Calculated properties

- hexagonal ordered TaAs₀.₅P₀.₅ (space group No. 187), +3% uniaxial strain along [11-20], other dimensions held: GGA-PBE theoretical E_g 0.00 eV
- cubic Mn-Fe-Pd compound MnFePd₆ (space group No. 225): GGA-PBEsol crystallographic density D_x 11.00 g cm⁻³, average nearest-neighbor distance ⟨d_NN⟩ 2.714 angstrom, lattice parameter along the a axis 7.677 angstrom, avg. NN distance at the Pd site (12 neighbors) 2.714 angstrom
- orthorhombic chromium zinc telluride (CrZn₂Te₃) (space group No. 44): GGA-PBEsol magnetic moment 0.67 μ_B/atom
- tetragonal zirconium nitride (Zr₂N) (space group No. 136), +3.6% uniaxial strain along [001], other dimensions held: PET-OMAD-S (machine-learned potential) strain energy 19.44 meV atom⁻¹, σ (uniaxial, tension positive) 10.61 GPa
- orthorhombic ordered Ge₁.₅Si₁.₅N₄ (space group No. 44), -2.25% biaxial strain in the (001) plane: PET-MAD-S 1.6 (machine-learned potential) strain energy 15.22 meV atom⁻¹, average in-plane stress (σ_xx + σ_yy)/2 (tensile > 0) -12.49 GPa
- hexagonal cobalt(II) selenide (space group No. 194), -3.6% uniaxial strain along [0001]: PET-OMat-S (machine-learned potential) lowest ω_opt(Γ) (< 0 if imaginary) 58.74 1/cm
- Cd2Bi (space group P6/mmm): PET-OMat-S (machine-learned potential) mean atomic volume 26.9 Å³/atom
- hexagonal barium strontium zirconium telluride (BaSrZr₂Te₆) (space group No. 187): SevenNet-0 (machine-learned potential) (remark: without LO-TO splitting) maximum zone-center phonon frequency (no LO-TO splitting) 157 1/cm
- monoclinic Pt-Ni compound PtNi₄ (space group No. 12), no spin: GGA-PBEsol (remark: doubtful) density of electronic states g(E) within roughly 0.4 eV on either side of the Fermi level 1.976 states/eV per atom
- orthorhombic lithium tantalum niobium oxide (Li₂TaNbO₆) (space group No. 25): CHGNet 0.3.0 (machine-learned potential) mean atomic volume 12.9 Å³/atom
- cubic zirconium dialuminide (space group No. 227): GGA-PBE (remark: doubtful: differences from other cells or methods may come from unequal k-meshes, smearings or other settings) bulk modulus K 114 GPa
- monoclinic Al₂B₃N₅ (space group No. 5): GW (G0W0@PBE) theoretical E_g 4.75 eV
- cubic manganese nickel nitride (space group No. 221): SevenNet-l3i5 (machine-learned potential) mean atomic volume 11.3 Å³/atom [measured: volume 11.74 Å³/atom (diffraction)]
- 6H-SiC (space group P63mc), started as P63mc: r²SCAN ΔE relative to P3m1 -0.30 meV atom⁻¹
- rhombohedral BaC₂O₆Zn (space group No. 166): PBEsol+D3(BJ) mean atomic volume 11.9 Å³/atom
- Pt (space group Fm-3m): SevenNet-l3i5 (machine-learned potential) mean atomic volume 15.7 Å³/atom [measured: volume 15.09 Å³/atom (diffraction)]